Simulation summary

Task: estimate the DFT (r2SCAN) result for Ag2Pd4Fe [R-3m].
Answer: maximum spin moment within an atomic sphere 3.32 Bohr magnetons

Q: What does r2SCAN+U give for VSrF5 [P2_1/c]?
A: The maximum spin moment within an atomic sphere is 1.51 Bohr magnetons and the E(best non-AM order) − E(best AM order) is 0.0 meV per magnetic atom.

Q: What does r2SCAN+rVV10 give for UAg2K2Te4 [C2/m]?
A: The maximum spin moment within an atomic sphere is 2.26 Bohr magnetons.

Task: estimate the r2SCAN+rVV10 result for NaCePu2Se4 [P2/m].
Answer: maximum spin moment within an atomic sphere 5.16 Bohr magnetons

Q: What does DFT (r2SCAN) give for FeTa4P [P4/mcc]?
A: The maximum spin moment within an atomic sphere is 1.39 Bohr magnetons.

Task: estimate the r2SCAN+U result for PdCuSr2O5 [Cmc2_1].
Answer: maximum spin moment within an atomic sphere 0.58 Bohr magnetons and E(best non-AM order) − E(best AM order) -23 meV per magnetic atom

Q: What does r2SCAN+U give for Na2PbNpI8 [P2/m]?
A: The maximum spin moment within an atomic sphere is 3.20 Bohr magnetons.

Q: What does r2SCAN+U give for PaGeMoO6 [P-31c]?
A: The maximum spin moment within an atomic sphere is 1.82 Bohr magnetons and the E(best non-AM order) − E(best AM order) is -4.5 meV per magnetic atom.

Q: What does r2SCAN+rVV10 give for CuN2F2 [C2/m]?
A: The maximum spin moment within an atomic sphere is 0.76 Bohr magnetons.

Q: What does DFT (r2SCAN) give for GaMnGe [P4/nmm]?
A: The maximum spin moment within an atomic sphere is 3.42 Bohr magnetons.
Experiment gives it an ordered moment of 1.66 μB (Cu2Sb type, for Mn, M(I) site).

Task: estimate the DFT (r2SCAN) result for MnI2O6 [P2_1].
Answer: maximum spin moment within an atomic sphere 4.15 Bohr magnetons, mean spin splitting ⟨ΔEs⟩ of the filled bands (topmost 1 eV) 0.033 eV, average spin splitting in the lowest 1 eV of unoccupied states 0.033 eV and E(best non-AM order) − E(best AM order) 1.7 meV per magnetic atom
Measurements on MnI2O6 (P21) find an ordered moment of 4.26 μB (for Mn, 1.6 K, neutron powder diffraction).

Task: estimate the r2SCAN+U+rVV10 result for TiCl3 [C2/c].
Answer: maximum spin moment within an atomic sphere 0.83 Bohr magnetons